Computed values

Crystal & Symmetry & System & Functional & Remark & Result & observed \\
\hline
WMoS4 & P-6m2 & +2.4% biaxial strain in the (0001) plane, other dimensions held & LDA (VWN) & - & computed band gap 0.52 eV & unstrained WMoS4 (alloy, P63/mmc): band gap 1.4 eV (photoluminescence at ambient conditions) \\
BaAl$_2$HfO$_6$ & P4/mmm & - & LAK & - & hole mass (harmonic mean over directions) 2.100 m_e & - \\
ScP$_2$S$_4$I & P4/mmm & 1.5 GPa & r2SCAN & - & volume 23.9 Å³ per atom & - \\
Ba2TiSnO6 & P4/mmm & +1.6% biaxial strain in the (001) plane & PET-MAD-S 1.6+D3(BJ) (machine-learned potential) & - & energy relative to the unstrained cell 7.096 meV/atom; mean in-plane stress, positive in tension 5.153 GPa & - \\
SnIn$_2$ & Fm-3m & - & SevenNet-0 (machine-learned potential) & - & volume 31.9 Å³ per atom & - \\
MoW3Se6Te2 & - & sheet & r2SCAN & doubtful & ionization potential 4.94 eV & - \\
PbBr$_2$ & - & two-dimensional structure, in-plane ε$_{xx}$ = ε$_{yy}$ = +1.2% & PBEsol & - & energy relative to the unstrained cell 0.785 meV/atom; mean in-plane stress, positive in tension 0.228 N/m & - \\
ordered Mg$_{0.375}$Zn$_{0.625}$O & Cm & -1% [100] uniaxial strain & PBEsol & - & lattice constant a 21.19 Å; lattice constant b 3.273 Å; lattice constant c 5.646 Å; density 4.636 g/cm³; mean distance to the nearest neighbour 1.970 Å; shortest distance from O to its first shell of neighbours 1.960 Å & - \\
defect chalcopyrite CdGa2Se4 & I-4 & +0.75% biaxial strain in the (110) plane & HSE06@PBE & - & computed smallest direct gap 2.204 eV & unstrained CdGa2Se4 (I-4): smallest direct gap 2.41 eV (direct, optical absorption) \\
AlB$_3$N$_3$P & Imm2 & 6 GPa & GW (G0W0 from PBE) & - & computed smallest direct gap 2.830 eV & - \\
HfSiTe & - & two-dimensional structure, in-plane ε$_{xx}$ = ε$_{yy}$ = +1% & SevenNet-0 (machine-learned potential) & - & energy relative to the unstrained cell 1.792 meV/atom; mean in-plane stress, positive in tension 1.262 N/m & - \\
CdI2-type HfSe$_2$ & - & biaxially strained by -1.5% in the (0001) plane, cell otherwise fixed & CHGNet 0.3.0+D3(BJ) (machine-learned potential) & without LO-TO splitting & top optical phonon 212 cm⁻¹ & - \\